First-principles data

Compound  Space group  System  Method  Remark  Result  measured
thortveitite-type In2Ge2O7  C2/m  +1.6% uniaxial strain along [100], other dimensions held  PBE  -  avg. NN distance rNN 1.842 Å; shortest center-to-vertex distance in the In coordination polyhedron 2.157 Å; maximum first-shell bond length around indium 2.283 Å  -
B1 potassium chloride  -  -  PBEsol  without LO-TO splitting  highest optical phonon frequency at Γ 139 1/cm  highest zone-centre phonon 145.4 cm⁻¹
CoFe₆Mn  P4/mmm  -1.5% biaxial (001) strain at constant perpendicular cell length  PBE  doubtful  strain energy 7.089 meV atom⁻¹  -
Ga₂Cr₃V₃  Pmm2  -  PBE  -  electronic density of states near the Fermi level (within about 0.2 eV) 1.030 states/eV per atom  -
GeSb₂S₂Te₂  I4̄m2  -  PBE  -  a 5.904 Å; c 10.92 Å; density 5.546 g/cm^3; avg. NN distance rNN 2.824 Å  -
wurtzite zinc sulfide  -  -  PBEsol  -  volume 19.3 Å3/atom  volume 19.81 Å³/atom (diffraction)
HfCu₃TlSe₄  P4̄3m  -  HSE06  -  calculated direct gap Eg,dir 2.615 eV  -
TaCSi  P3₂12  -  PBEsol  -  volume 11.8 Å3/atom  -